We ran DFT-r2SCAN on the point defect C_{N} (next to 2 Nb, 1 Ti and 3 W) in orthorhombic TiNbW2N4 [Amm2, no. 38] (1 in 12) and found that its lattice constant a is 2.886 Å, its lattice parameter b is 5.638 Å, its c-axis lattice parameter is 10.01 Å, its mean distance between the dopant and its 6 nearest neighbours is 2.182 Å and its relative change in volume per atom is 0.301 %.
We ran HISS on the (001) surface of Ba2PbF6 [Immm] (19.2 Å film) and found that its theoretical direct band gap is 6.856 eV.
When orthorhombic HfZrMn3Ge4 [Fmm2, no. 42] is calculated with DFT (LDA) (remark: doubtful: it includes the strain energy of another functional's geometry), the formation energy is -0.43 eV/atom.
We ran MS1 on the (101) tetragonal La2Y4Sn3O2 surface [I4/mmm, no. 139] (9.1 Å film) and found that its EA is 2.53 eV.
When SrRh3Zn2 [P6/mmm] is calculated with BEEF-vdW, the density of electronic states g(E) within roughly 0.4 eV on either side of the Fermi level is 1.144 states/eV per atom.
We ran HISS on the point defect As_{S} in a sheet of YZnPS (1 in 8) (remark: doubtful) and found that its EA is 5.63 eV.
When a slab model of the (101) surface of MoCr8 (about 8 Å thick ({310} on the underlying cubic axes)) is calculated with DFT-r2SCAN, the density of electronic states g(E) within roughly 0.2 eV on either side of the Fermi level is 0.958 states/eV per atom.
When the (110) tetragonal HfPd2Ag surface [P4/mmm, no. 123] (4.8 Å film) is calculated with r²SCAN+SOC, the workfunction is 4.24 eV.
We ran BLYP+SOC on hexagonal CeGa2 [P6/mmm, no. 191] and found that its magnetic moment is 0.21 Bohr magnetons per atom. When CeGa2 (P6/mmm) is measured, the saturation moment per atom is 0.4667 μB.
We ran r²SCAN+D3(BJ) on the point defect Sb_{Se} (site 4 of 5) in trigonal Zr2Pt3Se10 [P-3m1, no. 164] (1 in 30) and found that its lattice constant a is 3.745 Å, its c-axis lattice parameter is 27.95 Å, its mean distance between the dopant and its 3 nearest neighbours is 2.899 Å and its relative change in volume per atom is -0.993 %.
We ran DFT-PBEsol on the (100) surface of FePd3 [I4/mmm] (3.8 Å film) and found that its workfunction is 4.87 eV.
We ran DFT-r2SCAN on Co substituting for In (site 1 of 2) in InSb-IV [Cmcm] (1 in 12) (remark: doubtful: it includes the strain energy of another functional's geometry) and found that its energy of substitution is 1.69 eV.
We ran MS0 on the (100) tetragonal Si2C surface [I-4m2, no. 119] (8.1 Å film) (remark: doubtful: it includes the strain energy of another functional's geometry) and found that its E_surf is 1.74 J m-2.
We ran r²SCAN-L on the (0001) surface of Ga3Bi [P63/mmc] (4.6 Å film) (remark: doubtful) and found that its workfunction is 4.28 eV.
We ran MACE-MPA-0 (machine-learned potential) on orthorhombic Nb3WMo2 [Cmmm, no. 65] and found that its formation energy is -0.09 eV/atom.
When the (010) surface of Mn2Fe3Pd [C2/m] (7.0 Å film) is calculated with DFT-PBEsol (remark: doubtful), the mean nearest-neighbour distance is 2.428 Å, the geometric slab thickness excluding atomic radii is 5.574 Å and the minimum nearest-neighbour distance is 2.369 Å.
When the point defect Pb_{In} (4-fold site) in rhombohedral In2Ga2N3As [R3m, no. 160] (1 in 8) is calculated with DFT (LDA) (remark: doubtful: it includes the strain energy of another functional's geometry), the energy of substitution is 1.98 eV.
When orthorhombic NbTa2NiAl8 [Fmmm, no. 69] is calculated with DFT-r2SCAN, the density of electronic states g(E) within roughly 0.4 eV on either side of the Fermi level is 0.451 states/eV per atom.
When Na substituting for Al in rhombohedral LaAlO3 [R-3c] (1 in 8) is calculated with DFT-r2SCAN, the lattice constant a is 5.448 Å, the c-axis lattice parameter is 13.16 Å, the mean distance between the dopant and its 6 nearest neighbours is 2.108 Å and the relative change in volume per atom is 3.354 %.
We ran HISS on Cs2TeCl4Br2 [I4/mmm] and found that its electron band mass is 0.62 m0.
We ran PET-OMat-S (machine-learned potential) on tetragonal Na2Fe2OSe2 [I4/mmm, no. 139] and found that its mean atomic volume is 18.6 Å³ per atom.
When the (100) tetragonal La2NiAl4Ge2 surface [I4/mmm, no. 139] (4.2 Å film) is calculated with DFT-PBEsol, the theoretical energy band gap is 0.00 eV.
We ran SCAN+rVV10 on W substituting for Cu (site 2 of 2) in Cu2ZnGeTe4 [I-4] (1 in 8) (remark: doubtful: the moment doesn't fit the electron count, so bands are partly filled on this k-mesh) and found that its total magnetic moment per cell is 1.155 μB and its largest local magnetic moment (spin contribution) is 0.955 μB.
We ran DFT-HSE06 on the point defect V_{Rh}^{0} in tetragonal TaRh2Ni [P4/mmm, no. 123] (32-atom cell, from the pure elements) (remark: doubtful: it includes the strain energy of another functional's geometry) and found that its formation energy E_f is 2.60 eV.